DFT results

Calculations on trigonal AlGa3N2As2 (P3m1, #156) (10 GPa) with r²SCAN+D3(BJ) yield an electronic DOS in a window of about ±0.2 eV centered on the Fermi energy of 0.111 states/eV per atom.

Calculations on rhombohedral Bi2AlGa (R3m, #160) with DFT (PBE) yield a mean atomic volume of 33 Å³ per atom.

With DFT (PBE), we obtain for cubic PdPtSi (F-43m, #216) an E_f of -0.7 eV atom⁻¹.

With DFT (PBEsol), we obtain for trigonal SnCdCu2O4 (P-3m1, #164) an a of 3.411 Å, a c lattice constant of 11.49 Å, a calculated density of 6.056 g/cm³, a mean nearest-neighbour (NN) spacing of 1.900 Å, a minimum first-shell coordination distance d_min of O of 1.753 Å and a largest O–ligand distance in the first coordination shell of 1.851 Å.

Calculations on orthorhombic HgCdSTe (Pmm2, #25) (biaxially strained by +2% in the (001) plane) with PET-MAD-S 1.6 (machine-learned potential) yield a mean atomic volume of 31 Å³ per atom.

Calculations on orthorhombic CoNaO2 (Pmmn, #59) with r2SCAN meta-GGA (remark: doubtful: it includes the strain energy of another functional's geometry) yield an E_f of -1.4 eV atom⁻¹.

With DFT-LDA, we obtain for orthorhombic Ru4Mo3Ti (Cmmm, #65) (lattice fixed to that of TiNb3Ru4) a calculated band gap of 0.0 eV.

With DFT (PBEsol), we obtain for tetragonal MoTiSr3O7 (I4mm, #107) a calculated band gap of 0.0 eV.

With DFT-LDA, we obtain for cubic In4Sb3P (P-43m, #215) an isotropic shear modulus μ (Hill approximation) of 22.45 GPa, a Young's modulus (Voigt–Reuss–Hill average) of 58.74 GPa, an elastic stiffness constant C11 of 71.55 GPa, an elastic stiffness constant C12 of 40.73 GPa, an elastic stiffness constant C44 of 28.89 GPa and a VRH Poisson's ratio of 0.308.

With PBE+D3(BJ), we obtain for Hf3Te4 (R-3m) (-0.75% biaxial strain in the (0001) plane) (remark: doubtful) a total energy per atom referenced to zero strain of 0.947 meV atom⁻¹.

Calculations on tetragonal TaSi5Ge6 (P-4m2, #115) with GFN1-xTB (tight binding) yield a mean atomic volume of 23 Å³ per atom.

Calculations on CsCl-type RuSi (+2% (001) biaxial strain, out-of-plane dimension fixed) with RPBE yield a calculated band gap of 0.0 eV. As measured, unstrained RuSi (P213) has a band gap of 0.31 eV (activated resistivity).

With r2SCAN meta-GGA, we obtain for NaBiTe2 (I41/amd) (+4.5% shear strain between [110] and [001]) (remark: doubtful: the cells may differ in a second way, such as a distortion that only some of them made, so their differences needn't come from the stated change) a mean nearest-neighbour (NN) spacing of 3.013 Å, a minimum first-shell coordination distance d_min of Na of 3.148 Å and a largest Na–ligand distance in the first coordination shell of 3.378 Å.

Calculations on KMgSb (P4/nmm) (-1% biaxial strain in the (001) plane) with DFT (PBE) yield a mean atomic volume of 32 Å³ per atom. Experimentally, unstrained KMgSb (P4/nmm) has a volume of 31.65 Å³/atom (diffraction).

With SCAN, we obtain for rock salt HfN (Fm-3m, #225) an electronic DOS in a window of about ±0.2 eV centered on the Fermi energy of 0.291 states/eV per atom and an average vF of 11.30 10⁵ m/s.

Calculations on hexagonal SnCa2 (P63/mmc, #194) with DFT (PBEsol) yield a calculated density of 3.790 g/cm³, a mean nearest-neighbour (NN) spacing of 3.232 Å, an a of 5.339 Å, a c lattice constant of 7.061 Å and an average distance from the Sn site to its 3 nearest neighbors of 3.082 Å. As measured, SnCa2 (Pnma) has a density of 3.47 g/cm³ (single crystal, 273 K).

With PBE+D3(BJ), we obtain for hexagonal VInO2Se2 (P-6m2, #187) an a of 2.840 Å, a c lattice constant of 13.69 Å, a calculated density of 6.178 g/cm³ and a mean nearest-neighbour (NN) spacing of 2.414 Å.

With BLYP, we obtain for monoclinic TiGeSi (C2/c, #15) (biaxially strained by -1.6% in the (001) plane) a mean atomic volume of 16 Å³ per atom.

With DFT (PBEsol), we obtain for MnGa2SiO6 (P-6m2) a calculated density of 5.053 g/cm³, a mean nearest-neighbour (NN) spacing of 1.847 Å, an a of 3.157 Å, a c lattice constant of 12.12 Å and an average distance from the Si site to its 5 nearest neighbors of 1.777 Å.

Calculations on paraelectric NbLiO3 (R-3c, #167) with HSE06@PBE yield a calculated band gap of 4.5 eV. In experiments on NbLiO3 (R3c), the optical gap is 3.81 eV (powder, direct allowed Tauc fit, UV-Visible Tauc plot).

Calculations on potarite (PdHg) (P4/mmm) (+3% biaxial strain in the (001) plane) with PET-OMat-S (machine-learned potential) yield a total energy per atom referenced to zero strain of 6.669 meV atom⁻¹ and an average in-plane normal stress (+ tensile, − compressive) of 1.665 GPa.

Calculations on orthorhombic MoNbO4 (Cmmm, #65) with DFT (PBE) yield an a of 6.991 Å, a b lattice parameter of 7.030 Å, a c lattice constant of 2.826 Å, a calculated density of 6.045 g/cm³ and a mean nearest-neighbour (NN) spacing of 2.009 Å.

With PET-MAD-S 1.6 (machine-learned potential), we obtain for tetragonal NbNO (I41md, #109) a mean atomic volume of 13 Å³ per atom. Experiment gives NbNO (P21/c) a volume of 10.65 Å³/atom (diffraction).

With PBE+D4, we obtain for rock-salt LiCl (Fm-3m) (+1.5% biaxial strain in the (110) plane) (remark: doubtful) a mh* (harmonic average over directions) of 1.161 m₀.

Calculations on La4Y2O9 (R3) (-0.5% biaxial strain in the (0001) plane) with B3LYP+D3(BJ)-ATM yield a calculated band gap of 5.9 eV.

Calculations on tetragonal AlScLa2O6 (P4/mmm, #123) with WC (remark: doubtful) yield a mh* (harmonic average over directions) of 1.150 m₀.

With DFT-LDA, we obtain for NiAs-type NiTe (P63/mmc, #194) an electronic DOS in a window of about ±0.2 eV centered on the Fermi energy of 0.611 states/eV per atom and an average vF of 4.976 10⁵ m/s.

With r2SCAN meta-GGA, we obtain for trigonal Sn2CoAu (P3m1, #156) (+1.5% (0001) biaxial strain, out-of-plane dimension fixed) a mean nearest-neighbour (NN) spacing of 2.614 Å, a minimum first-shell coordination distance d_min of Co of 2.387 Å and a largest Co–ligand distance in the first coordination shell of 2.694 Å.

With revPBE, we obtain for hexagonal Co6MoTa (P-6m2, #187) a calculated band gap of 0.0 eV.

Calculations on tetragonal NiMn3N (P4/mmm, #123) (+0.5% axial strain in the [110] direction) with DFT (PBEsol) yield a mean atomic volume of 10 Å³ per atom. In experiments on unstrained NiMn3N (Pm-3m), the volume is 11.74 Å³/atom (diffraction).

Calculations on YCo3 (R-3m) (-2.4% biaxial strain in the (0001) plane) with DFT-LDA yield a calculated band gap of 0.0 eV.

With PBE+U, we obtain for monoclinic Al3VSr2O8 (P21, #4) a maximum spin magnetic moment on a single atom of 1.860 μB.